First-principles data

ordered RuAl0.75In2.25 (P1), (001) biaxial strain, ε = +2.4% by HSE06 → calculated band gap 0.34 eV
Cd4Zn2SeS3Te2 (C2) by HSE06 → calculated band gap 1.45 eV
MnFe (P4/mmm) by LDA → calculated band gap 0.00 eV
SbAuNiSn (P3m1) by HSE06 → calculated band gap 0.00 eV
InGaAl4N6 (P3m1) by PBEsol → calculated band gap 1.34 eV
BaSrCa2Sb2O (I4mm), -2.4% biaxial strain in the (001) plane by PBEsol0 → calculated band gap 1.70 eV
ordered PbSe0.5Te0.5 (P-6m2) by HSE06 → calculated band gap 1.29 eV [expt.: PbSe0.5Te0.5 (alloy, Fm-3m): band gap = 0.3 eV (300 K, optical gap)]
Ba4BiSb3O10 (P1) by HSE06 → calculated band gap 3.01 eV
KRbIn2As2O (Cm), +1.5% shear, axes [010] and [100] by HSE06 → calculated band gap 1.46 eV
β-InSe (P63/mmc), +1% uniaxial strain along [11-20], other dimensions held by r²SCAN+D3(BJ) → calculated band gap 0.80 eV [expt.: unstrained InSe (P63/mmc): band gap = 1.28 eV]
ordered Sn0.75Ge0.25O2 (Pmmm) by evGW@r²SCAN → calculated band gap 3.41 eV
InAl4As2Sb3 (Cm) by LC-ωPBE → calculated band gap 5.56 eV